First-principles data

GGA-PBEsol gives Ta<sub>3</sub>ZrW<sub>2</sub> intermetallic [P4/mmm] a mean atomic volume of 18 Å³ per atom.
GGA-PBEsol predicts that hexagonal La<sub>2</sub>O<sub>3</sub> (+3% strain applied along the [11-20] axis) has a mean atomic volume of 16 Å³ per atom. Experiment gives unstrained La2O3 (Ia-3) a volume of 18.62 Å³/atom (diffraction).
r²SCAN gives Ba<sub>2</sub>SrCaSe<sub>4</sub> (barium strontium calcium selenide) [Cmmm] a mean atomic volume of 33 Å³ per atom.
HSE gives Pb4CdS3Se2 [I4mm] (+0.75% biaxial strain in the (110) plane) an out-of-plane strain ε<sub>⊥</sub> for the (110) orientation of -0.154 %.
r²SCAN predicts that LaSe<sub>2</sub> (lanthanum selenide) [Immm] (+2.25% biaxial strain parallel to (010)) has a static ε<sub>r</sub> of 17.
r2SCAN+rVV10 predicts that ScRhPd<sub>2</sub> intermetallic [P4/mmm] has a formation energy from the elements of -0.7 eV atom⁻¹.
DD-r2SCANH gives tetragonal KN3 [I4/mcm] a calculated smallest direct gap of 7.705 eV.
PET-OMAD-S (machine-learned potential) gives Ca2 Pb1 Se3 Sr1 Te1 [Pm] a formation energy from the elements of -1.6 eV atom⁻¹.
PET-OMat-S (machine-learned potential) gives CaPdAuGa<sub>2</sub> intermetallic [I-4m2] a mean atomic volume of 20 Å³ per atom.
r²SCAN gives Cs<sub>4</sub>AuCuAs<sub>2</sub> (cesium gold copper arsenide) [C2/m] a calculated smallest direct gap of 1.292 eV.
SevenNet-l3i5 (machine-learned potential) gives Fe2Ni3Au [P4/mmm] a mean atomic volume of 13 Å³ per atom.
r2SCAN+rVV10 gives D019 Ti3Sn [P63/mmc] a formation energy from the elements of -0.4 eV atom⁻¹.
GGA-PBEsol gives Cs2 S1 Sb2 Se1 Te2 [P1] a CBM effective mass of 0.79 m_0.
HSE gives Ra2AuInO4 [P4/mmm] (-0.75% biaxial strain in the (110) plane) an out-of-plane strain ε<sub>⊥</sub> for the (110) orientation of 0.520 %.
GGA-PBEsol predicts that BaCaZn intermetallic [P4/mmm] has a formation energy from the elements of -0.1 eV atom⁻¹.
PET-OMAD-S+D3(BJ) (machine-learned potential) gives K<sub>4</sub>ZnSb<sub>2</sub> (potassium zinc antimonide) [R-3m] (-1% biaxial strain parallel to (10-10)) (remark: without LO-TO splitting) a highest optical phonon frequency at Γ of 300 cm⁻¹.
HSE predicts that S2 Sc3 Se2 [C2/m] has a Debye temperature (elastic) of 404.8 K.
r²SCAN predicts that RbKPdH2 [I4mm] has a lattice constant a of 4.211 Å, a c of 12.55 Å, a ρ of 3.477 g/cc and a ⟨d<sub>NN</sub>⟩ of 2.168 Å.
GGA-PBEsol gives B19 MoRh a lattice constant a of 4.387 Å, a b of 2.719 Å, a c of 4.781 Å, a ρ of 11.58 g/cc and a ⟨d<sub>NN</sub>⟩ of 2.687 Å.
GGA-PBEsol predicts that Bi1 F5 Ge1 [C2/c] (lattice fixed to that of SnBiF<sub>5</sub>) has a ⟨d<sub>NN</sub>⟩ of 2.101 Å and a mean distance d<sub>avg</sub> of the 4 nearest atoms from the Ge site of 2.061 Å.
r2SCAN+rVV10 predicts that P8Se3S [Cm] has a calculated band gap of 0.4 eV.
GGA-PBEsol gives Ca<sub>2</sub>LaLu intermetallic [P4mm] an orientationally averaged ρλ figure of merit of 26.52 10⁻¹⁶ Ω m², a product of resistivity and electron mean free path in the ab plane of 27.39 10⁻¹⁶ Ω m², a ρλ along the c-axis of 24.92 10⁻¹⁶ Ω m², a ν<sub>H</sub> of 0.258, a longitudinal acoustic velocity (polycrystalline average) of 3.095 km/s and a transverse wave speed c<sub>T</sub> in a polycrystalline solid of 1.769 km/s.
HSE predicts that Cd2Zn3SSe4 [Cm] has a mean atomic volume of 25 Å³ per atom.
DFT-LDA predicts that Cr3Si-type Ti<sub>3</sub>Pt (-1% biaxial strain parallel to (111)) has a calculated band gap of 0.0 eV. Experimentally, unstrained Ti3Pt (Pm-3n) has a band gap of 0 eV (a metal, no gap).